Simulation summary

Compound  Symmetry  System  experiment  Functional  Remark  Result
ZnGa$_{2}$S$_{4}$  R3m, no. 160  -  -  r2SCAN+D3(BJ)  -  volume 20 Å³ per atom
TiMn2  P63/mmc  -0.75% biaxial strain in the (0001) plane  -  r²SCAN  -  density of states within about 0.4 eV of the Fermi level 1.212 states/eV per atom; energy relative to the unstrained cell 1.588 meV/atom; mean in-plane stress, positive in tension -2.787 GPa
Fe4SnGe7  Amm2  -2% biaxial strain in the (100) plane  -  LDA  -  density of states within about 0.4 eV of the Fermi level 0.596 states/eV per atom; spin polarisation near the Fermi level -34.48 %; largest spin moment on one atom 1.315 μB
Cs$_{6}$CoZnCl$_{10}$  I-42m, no. 121  -  -  PBEsol  -  largest spin moment on one atom 2.316 μB
Fe5Co2Pd2Ni  Amm2  -  -  SevenNet-0 (machine-learned potential)  -  formation energy 0.0 eV per atom
Sr$_{3}$As$_{4}$  Fdd2, no. 43  -  -  HSE06@PBE  -  theoretical smallest direct gap 1.336 eV
alpha-Ga2O3  R-3c  +2.4% uniaxial strain along [0001]  -  GFN1-xTB (tight binding)  -  energy relative to the unstrained cell 3.297 meV/atom; uniaxial stress, positive in tension 4.221 GPa
SrCaTi$_{2}$O$_{6}$  I-42m, no. 121  -  -  PBEsol  doubtful  electron effective mass 0.82 electron masses
3C-SiC  F-43m  +1% biaxial strain in the (001) plane, other dimensions held  unstrained SiC (3C (zinc blende), F-43m): highest zone-centre phonon = 797.5 cm⁻¹ (292 K, FTIR reflectance)  PBEsol  without LO-TO splitting  highest zone-center phonon 769 cm⁻¹
Pb$_{2}$HgF$_{6}$  I4/mmm, no. 139  -  -  SevenNet-0 (machine-learned potential)  -  formation energy -1.9 eV per atom
Pd$_{3}$Nb$_{2}$Te$_{8}$  Pbam, no. 55  -  -  PET-OMat-S+D3(BJ) (machine-learned potential)  -  formation energy -0.4 eV per atom
PtSSe  -  2D form, in-plane strain: +1.2%, biaxial  -  LDA  doubtful  electron affinity 4.8 eV
NiCuAl2  P4/mmm  -1.5% biaxial strain in the (110) plane  -  PBE  without LO-TO splitting  highest zone-center phonon 354 cm⁻¹
AlVAs2I2  Amm2  -1.5% uniaxial strain along [100]  -  LDA  -  theoretical band gap 0.0 eV
MoSiC$_{2}$  P6$_{3}$mc, no. 186  P3m1 atomic arrangement with 50% mixed pairs  -  PBE  -  volume 12 Å³ per atom
wurtzite ZnS  P63mc  -  band gap = 3.91 eV (2H, 2 K, gap at Gamma)  PBEsol  -  theoretical band gap 2.2 eV